DFT results

the study of adsorption in HSE06+D4 (starting from r2SCAN's structures) run on Dy2Mo3O12 [P-421m], (001) surface, slab: large finished: adsorption energy E_ads of OH calculated using HSE06 with the D4 dispersion correction = 2.12 eV
HSE06 run on skutterudite Ir2Sn3Te3 [R-3, no. 148] finished: calculated band gap E_g = 1.1 eV
r2SCAN run on BRuTa [Pmma, no. 51] finished: average volume per atom = 12 Å3/atom
RPBE run on As4Cu12S13 [I-43m, no. 217], (110) slab finished: DFT-RPBE adsorption energy E_ad of molecularly adsorbed H2O = -0.21 eV
r2SCAN run on Fe2Ge [P-62m, no. 189] finished: average volume per atom = 12 Å3/atom
r2SCAN run on Rh5Sr8 [Pm-3m, no. 221] finished: ρ = 5.29 g/cm3, energy relative to competing phases = 113 meV per atom, cohesive energy of the solid = 3.30 eV/atom, total density of states (TDOS) at E_F = 0.84 per eV per atom
r2SCAN+rVV10 run on ScAsTe [P4/nmm] finished: weighted surface energy of the Wulff shape = 0.57 J m⁻², surface area fraction of the dominant form on the equilibrium crystal shape = 45 %, flatness of the equilibrium crystal shape = 1.98, elongation of the equilibrium morphology = 1, sphericity Ψ of the equilibrium particle shape = 0.85, formation energy of a 5 nm nanoparticle = -1.008 eV/atom
r2SCAN run on Cu2Hf3Se8Tl2 [C2/m, no. 12] finished: ρ = 7.60 g/cm3, energy relative to competing phases = -1 meV per atom, cohesive energy of the solid = 4.56 eV/atom
r2SCAN+rVV10 run on Ge7Sn24Te32W [R3m, no. 160] finished: net spin moment = 0.1 Bohr magnetons per atom
r2SCAN+rVV10 run on AlTaO4 [P2/c] finished: modulus of rigidity (G) = 113 GPa, modulus of elasticity = 291 GPa
r2SCANh run on cubic hafnium(IV) nitride [I-43d, no. 220] finished: average volume per atom = 11 Å3/atom; vs observed: volume 10.75 Å³/atom (diffraction)
r2SCAN run on olivine-type CaGeMgO4, (100) slab (remark: with the H2O split) finished: adsorption energy E_ads of H2O on a surface metal or metalloid cation = -1.30 eV, adsorption energy difference (H2O minus NH3) at a metal or metalloid cation site = -0.26 eV
r2SCAN+rVV10 run on HgIn4SeTe2 [P2/m, no. 10], neutral In vacancy finished: M_tot(with vacancy) − M_tot(pristine) = 0.00 Bohr magnetons
HSE06 run on BiMg2O6V [Cmcm, no. 63] (remark: without LO-TO splitting) finished: maximum zone-center phonon frequency (no LO-TO splitting) = 980 cm⁻¹
the study of a defect (r2SCAN, against HSE06's band edges) run on indium monosulfide [Pnnm, no. 58], Hg substitutional on In finished: defect formation energy E_f (E_F at midgap, most favorable chemical potentials) = 0.91 eV
HSE06 run on Ag3BiTe3 [R-3, no. 148] finished: calculated min. direct gap = 1.39 eV
G0W0@r2SCAN run on (NF4)(BF4) [Pbcm] finished: calculated E_g^dir (G0W0+SOC) = 10.91 eV, calculated difference between the direct and fundamental band gaps (G0W0+SOC) = 0.08 eV
derived from the study of a defect (r2SCAN, against HSE06's band edges), and from the study of self-trapping (r2SCAN, with the carrier's self-interaction removed) run on Ba2O3Zn [C2/c, no. 15] finished: energy change on substituting a proton for a hole = -0.98 eV
HSE06 run on orthorhombic cadmium diphosphide finished: calculated band gap E_g = 2.1 eV; vs observed: CdP2 (phase not stated): band gap 2.02 eV
r2SCAN+rVV10 run on Ag7Sn3 [P21/m, no. 11] finished: average volume per atom = 19 Å3/atom
r2SCAN run on Li2BrCl [R-3m] finished: modulus of rigidity (G) = 20 GPa, modulus of elasticity = 50 GPa
r2SCAN run on Al4CaO8Pb [P21, no. 4], (100) slab finished: surface formation energy = 0.7 J m⁻²
r2SCAN run on Ca5SiO4(PO4)2 [P212121] finished: ρ = 3.07 g/cm3, energy relative to competing phases = -14 meV per atom, cohesive energy of the solid = 6.02 eV/atom; vs observed: Ca5SiO4(PO4)2 (silicocarnotite, Pnma): density 3.084 g/cm³
r2SCAN run on AuSi15B8P8 [C2], (11-2) surface finished: surface formation energy = 1.4 J m⁻²